compound  symmetry  system  functional  V/N [A^3/atom]  experiment
CoAuCu2Sn4  P3m1  -  DFT (LDA)  18  -
tetragonal Au5Cu3  I4/mmm, #139  uniaxial [110] strain of -0.8%  DFT-PBEsol  15  -
monoclinic ZrHfS3O  Pm, #6  -  DFT-PBE  20  -
orthorhombic Sn2Ag5Pd  Pmm2, #25  under biaxial strain of +3% in the (100) plane  DFT-PBE  19  -
tetragonal SnCuCaO4  I4mm, #107  1.5 GPa  DFT-PBEsol  12  -
PdTe2  P-3m1  -  r2SCAN+rVV10  25  volume 23.90 Å³/atom (113 K, diffraction)
rhombohedral MgGePBi  R3m, #160  -  PET-OMAD-S (machine-learned potential)  25  -
hexagonal CuCo  P6_3/mmc, #194  -  DFT-PBE  11  -
ZnCd3O4  P-43m  -0.5% biaxial strain in the (001) plane  DFT-PBE  16  -
AlB2-type yttrium diboride  -  -  DFT-r2SCAN  12  volume 11.98 Å³/atom (diffraction)
omega-phase titanium  -  -  DFT-PBEsol  16  Ti (P63/mmc): volume 17.66 Å³/atom (diffraction)
YBiV2O8  I-4  -  DFT-PBEsol  12  -
orthorhombic AuInO  Cmme, #67  9 GPa  DFT-PBE  18  -
orthorhombic W3O8  Cmmm, #65  under biaxial strain of +0.75% in the (001) plane  AM05  12  -
hexagonal AlCdCa  P-62m, #189  -  MACE-MPA-0 (machine-learned potential)  24  -
cubic Al16Co7Mn6  Fm-3m, #225  -  DFT-PBE  13  -